r²SCAN gives Sc3SbTe2 (No. 71) an E_f of -1.25 eV/atom.

r2SCAN+rVV10 predicts that zinc tetracyanoplatinate (ZnPt(CN)4) (No. 132) has an E_f of 0.12 eV/atom.

r²SCAN predicts that intermetallic Sc6Ni2Pd (No. 164) has an E_f of -0.44 eV/atom.

r2SCAN+rVV10 predicts that KPdGa2Ge (C2221) has an E_f of -0.27 eV/atom.

r2SCAN+rVV10 gives barium superoxide (Ba(O2)2) (No. 15) an E_f of -1.28 eV/atom.

r2SCAN+rVV10 predicts that intermetallic La3Ni3Bi (No. 63) has an E_f of -0.45 eV/atom.

r²SCAN gives alpha-Zr5Si4 an E_f of -0.95 eV/atom. Experiment gives Zr5Si4 (P41212) a formation enthalpy of -195.3 kcal/mol (298 K).

DFT-LDA gives FeSi-type GaPd an E_f of -0.70 eV/atom. As measured, it has a formation enthalpy of -143 kJ/mol (give or take 0.024, by high-temperature direct synthesis calorimetry).

r²SCAN gives Ta2Hf3Ge3C (No. 193) an E_f of -0.80 eV/atom.

r²SCAN gives intermetallic ScNbFe4 (No. 216) an E_f of -0.10 eV/atom.

r²SCAN predicts that intermetallic Sr3Cd4Sn4 (No. 71) has an E_f of -0.52 eV/atom.

r2SCAN+rVV10 predicts that praseodymium copper germanide (PrCuGe2) (No. 63) has an E_f of -0.66 eV/atom.

r²SCAN predicts that Zr3GeN (No. 63) has an E_f of -1.30 eV/atom.

r2SCAN+rVV10 predicts that RbBS2 (No. 167) has an E_f of -1.02 eV/atom.

r2SCAN+rVV10 predicts that SrAgIn4 (Cmcm) has an E_f of -0.35 eV/atom.

r2SCAN+rVV10 predicts that barium lutetium oxide (Ba3Lu4O9) (No. 146) has an E_f of -3.55 eV/atom.

r2SCAN+rVV10 predicts that yttrium copper germanide (Y3CuGe2) (No. 62) has an E_f of -0.84 eV/atom.

r²SCAN gives lanthanum thorium nitride (La5Th3N8) (No. 166) an E_f of -1.67 eV/atom.

r²SCAN gives TaTl3Se2S2 (No. 42) an E_f of -0.77 eV/atom.

r²SCAN gives HgCd2 (I4/mmm) an E_f of 0.00 eV/atom.

r²SCAN predicts that intermetallic La3RuSn (No. 6) has an E_f of -0.61 eV/atom.

r2SCAN+rVV10 predicts that nitrosyl fluoride (NOF) (No. 19) has an E_f of -0.51 eV/atom.

r²SCAN gives magnesium iron indium fluoride (Mg8FeIn7F40) (No. 5) an E_f of -3.21 eV/atom.

r²SCAN predicts that Al2MgCaBa2F14 (No. 15) has an E_f of -4.07 eV/atom.